DFT results

According to DD-RSH-CAM with spin-orbit coupling, Rb2Ga2B2P4O16(OH)2 (space group P-1) has a computed band gap of 9.77 eV.
According to r²SCAN+rVV10, rutile MgF2 (space group P42/mnm) has a computed band gap of 8.05 eV. In experiments on MgF2 (P42/mnm), the band gap is 12.4 eV (reflectance).
At the HSE level, ordered CuIn0.5Ga0.5Se2 (space group I-4) shows a computed band gap of 1.08 eV.
At the HSE level, α-zirconium(IV) molybdate shows a computed band gap of 4.49 eV.